Pb5S4Se3Sn2 (#5), neutral lead interstitial, cell size N_atoms = 28
functional: HSE03
calculated widest band gap in the vicinity of the Fermi level: 0.385 eV
calculated E_gap (HOMO-LUMO): 0.385 eV

CdCl2, nanosheet
functional: HSE06@PBE
calculated widest band gap in the vicinity of the Fermi level: 5.381 eV
calculated E_gap (HOMO-LUMO): 5.381 eV

Ge2N8Si3Sn (#6), neutral nitrogen vacancy defect (site 1 of 8), cell size N_atoms = 28
functional: LDA
remark: doubtful: the moment doesn't fit the electron count, so bands are partly filled on this k-mesh
calculated widest band gap in the vicinity of the Fermi level: 1.008 eV
calculated E_gap (HOMO-LUMO): 0.000 eV

Hf3O8Zr (#121), neutral oxygen vacancy defect (next to 1 Hf and 1 Zr), cell size N_atoms = 24
functional: r²SCAN
calculated widest band gap in the vicinity of the Fermi level: 2.808 eV
calculated E_gap (HOMO-LUMO): 1.436 eV

Al3GaN4 (#6), neutral nitrogen interstitial, cell size N_atoms = 32
functional: HSE06@PBE
remark: doubtful
calculated widest band gap in the vicinity of the Fermi level: 1.880 eV
lab value: Al3GaN4 (alloy, P63mc): band gap = 5.2 eV (film, doped, 295 K, photoluminescence)

GeN2OSi (#4), neutral silicon vacancy defect, cell size N_atoms = 30
functional: HSE06@PBE
calculated widest band gap in the vicinity of the Fermi level: 2.687 eV
calculated E_gap (HOMO-LUMO): 1.409 eV
total magnetization of the cell: 4 μB
largest single-site spin moment (m_max): 0.420 μB

Al2Mg3O6 (#160), substitutional silver impurity at the magnesium site (site 2 of 3), on 1 of 12 sublattice sites
functional: GGA-PBEsol
calculated widest band gap in the vicinity of the Fermi level: 2.203 eV
calculated E_gap (HOMO-LUMO): 0.000 eV

HSeY (#187)
functional: HSE06
calculated widest band gap in the vicinity of the Fermi level: 2.271 eV
calculated E_gap (HOMO-LUMO): 2.271 eV

GeSi (#25), substitutional bismuth impurity at the germanium site (next to 4 Si), on 1 of 16 sublattice sites
functional: GFN1-xTB (tight binding)
calculated widest band gap in the vicinity of the Fermi level: 0.239 eV
calculated E_gap (HOMO-LUMO): 0.000 eV
lab value: Si0.5Ge0.5 (alloy, amorphous): optical gap = 1.45 eV (film, hydrogenated a-Si,Ge:H, about 50 at.% Ge, glow discharge, Tauc plot)

In5AlAs6 (P1)
functional: r2SCAN+D3(BJ)
calculated widest band gap in the vicinity of the Fermi level: 0.481 eV
calculated E_gap (HOMO-LUMO): 0.481 eV

MgZnSi2N4 (P21)
functional: HSE06
calculated widest band gap in the vicinity of the Fermi level: 4.912 eV
calculated E_gap (HOMO-LUMO): 4.912 eV

C, substitutional fluorine atom in a sheet, on 1 of 32 sublattice sites
functional: GGA-PBE
remark: doubtful
calculated widest band gap in the vicinity of the Fermi level: 0.271 eV

MoSSe (Cm)
functional: AM05
calculated widest band gap in the vicinity of the Fermi level: 0.693 eV
calculated E_gap (HOMO-LUMO): 0.693 eV
lab value: MoSSe (P3m1): optical gap = 1.68 eV (film, 1 layer, photoluminescence)

GeHf2O8Sn (#35), neutral oxygen vacancy defect (site 3 of 4), cell size N_atoms = 24
functional: r2SCAN0
calculated widest band gap in the vicinity of the Fermi level: 3.307 eV
calculated E_gap (HOMO-LUMO): 3.307 eV

AlGaIn2N4 (#6), substitutional arsenic impurity at the nitrogen site (site 4 of 4), on 1 of 16 sublattice sites
functional: HSE06@PBE
calculated widest band gap in the vicinity of the Fermi level: 1.554 eV
calculated E_gap (HOMO-LUMO): 1.554 eV

GeO4Si (#65), subjected to -2.25% equibiaxial strain parallel to (001), a {001} plane of the underlying tetragonal lattice
functional: MS2
calculated widest band gap in the vicinity of the Fermi level: 3.796 eV
calculated E_gap (HOMO-LUMO): 3.796 eV

Ga5AlP3As3 (Pm)
functional: LDA
calculated widest band gap in the vicinity of the Fermi level: 1.169 eV
calculated E_gap (HOMO-LUMO): 1.169 eV

Mg2SnGeO6 (R3), neutral Sn vacancy, 40-atom cell
functional: HSE06
calculated widest band gap in the vicinity of the Fermi level: 2.281 eV
calculated E_gap (HOMO-LUMO): 0.000 eV
total magnetization of the cell: 4 μB
largest single-site spin moment (m_max): 0.620 μB

Ge3N8Si3 (#5), neutral silicon vacancy defect (site 1 of 2), cell size N_atoms = 28
functional: GGA-PBE
calculated widest band gap in the vicinity of the Fermi level: 2.182 eV
calculated E_gap (HOMO-LUMO): 0.020 eV

HfO4Sn (#109), neutral oxygen vacancy defect (next to 2 Hf and 1 Sn), cell size N_atoms = 24
functional: mBJ
calculated widest band gap in the vicinity of the Fermi level: 2.973 eV
calculated E_gap (HOMO-LUMO): 2.973 eV

AlGa7P8 (#115), substitutional carbon impurity at the phosphorus site (site 4 of 4), 6.25% C doping
functional: GGA-PBEsol
calculated widest band gap in the vicinity of the Fermi level: 1.314 eV
calculated E_gap (HOMO-LUMO): 0.000 eV

InGaPAs (Pmm2)
functional: r²SCAN
calculated widest band gap in the vicinity of the Fermi level: 0.727 eV
calculated E_gap (HOMO-LUMO): 0.727 eV

Al5As4P (#8), neutral aluminum vacancy defect (site 4 of 5), cell size N_atoms = 30
functional: GGA-PBE
calculated widest band gap in the vicinity of the Fermi level: 0.800 eV
calculated E_gap (HOMO-LUMO): 0.000 eV

willemite-II N4Si3
functional: PW91
calculated widest band gap in the vicinity of the Fermi level: 4.114 eV
calculated E_gap (HOMO-LUMO): 4.114 eV
lab value: N4Si3 (amorphous): band gap = 5.0 eV (approximate value)